Simulation summary

* ZnSiN2 (space group R3m): PBEsol0 calculated energy band gap 2.76 eV
* Ba2P (space group I4_1/amd, No. 141): HSE06 hybrid DFT lowest Γ-point phonon frequency excluding acoustic modes (imaginary reported as negative) 44.00 cm⁻¹
* Li3Ga (space group Fm-3m): r²SCAN-L mean density of states in a window of roughly ±0.2 eV centred on E_F 0.395 states/eV per atom, average Fermi velocity 8.081 10⁵ m/s
* CaHgF4 (space group P4/mmm, No. 123): DFT (PBEsol) bulk modulus K 93 GPa
* Ti3VCN3 (space group Pmm2, No. 25): TM mean density of states in a window of roughly ±0.2 eV centred on E_F 0.437 states/eV per atom
* cadmium metasilicate (space group Ibam, No. 72): WC (remark: doubtful: it includes the strain energy of another functional's geometry) heat of formation -2.08 eV atom⁻¹; vs measured: CdSiO3 (monoclinic, P21/c): formation enthalpy -1189 kJ/mol (298 K)
* KAuSe (space group Pnma, No. 62): evGW0@r²SCAN calculated energy band gap 3.36 eV
* Zn3SeTe2 (space group I-4m2, No. 119): Stillinger-Weber (force field) bulk modulus K 67 GPa
* Ti6C5 (space group C2/m): DFT (PBEsol) Debye temperature (elastic) 886.0 K
* Ba2MgS2Br2 (space group I4/mmm, No. 139): GLLB-SC harmonic average of the effective mass of holes over crystal directions 0.889 m_e
* antimony trifluoride (space group Ama2, No. 40): HSE06+D3 lowest Γ-point phonon frequency excluding acoustic modes (imaginary reported as negative) 66.29 cm⁻¹
* BaSrLaRuO6 (space group R3), -1.5% uniaxial strain along [11-20]: SCAN0 (remark: not the ground state) magnetic moment 0.30 Bohr magnetons per atom
* PbCdSSe (space group C2/m, No. 12): r2SCAN meta-GGA (remark: without LO-TO splitting) highest optical phonon frequency at Γ 210 cm⁻¹
* CdGaSbS (space group R3m, No. 160): DFT (PBEsol) average volume per atom 26.7 Å^3/atom
* HfGeSi2O8 (space group Immm): PET-OMat-S (machine-learned potential) bulk modulus K 234 GPa
* orthorhombic tungsten diphosphide, +1% (001) biaxial strain: DFT (PBEsol) mean density of states in a window of roughly ±0.2 eV centred on E_F 0.191 states/eV per atom, total energy per atom referenced to zero strain 3.754 meV atom⁻¹, mean in-plane normal stress in the tension-positive convention 4.063 GPa
* Ti2Bi (space group I4/mmm, No. 139), +2% (100) biaxial strain: PET-OMat-S (machine-learned potential) total energy per atom referenced to zero strain 5.100 meV atom⁻¹, mean in-plane normal stress in the tension-positive convention 1.882 GPa
* TiTaWMo (space group Cmm2, No. 35): r2SCAN meta-GGA length of lattice vector a 3.214 Å, length of lattice vector b 4.584 Å, c-axis lattice parameter 8.872 Å, density 12.92 g/cm³, nearest-neighbor distance averaged over all atoms 2.717 Å
* CaAgPO4 (space group I-4, No. 82): HSE06 hybrid DFT calculated lowest direct band-gap energy E_dir 4.659 eV, harmonic average of the effective mass of holes over crystal directions 4.413 m_e
* Mg7In (space group P-6m2, No. 187): DFT (PBEsol) average volume per atom 22.4 Å^3/atom
* Ru2W2CN (space group I-4m2, No. 119): r2SCAN meta-GGA density 13.82 g/cm³, nearest-neighbor distance averaged over all atoms 2.051 Å, length of lattice vector a 4.220 Å, c-axis lattice parameter 8.037 Å, average distance from the Ru site to its 3 nearest neighbors 2.123 Å
* silicon (space group Ia-3, No. 206), -0.5% (111) biaxial strain: HSEsol average volume per atom 17.7 Å^3/atom; vs measured: unstrained Si (Ia-3): volume 18.26 Å³/atom (diffraction)
* β-yttrium trialuminide (space group R-3m, No. 166): DFT-LDA (remark: doubtful: it includes the strain energy of another functional's geometry) structural energy difference relative to the P63/mmc form -4.62 meV atom⁻¹
* InAl2PAs2 (space group P3m1, No. 156), +1% strain applied along the [0001] axis: DFT (PBEsol) lowest Γ-point phonon frequency excluding acoustic modes (imaginary reported as negative) 47.90 cm⁻¹, orientation-averaged phonon thermal conductivity at room temperature 17.54 W/mK, lattice thermal conductivity κ_⊥ (normal to c) at room temperature 20.42 W/mK, phonon thermal conductivity along the c-axis at room temperature 11.77 W/mK, Tr(κ_L)/3 at room temperature with zero isotopic mass variance 17.55 W/mK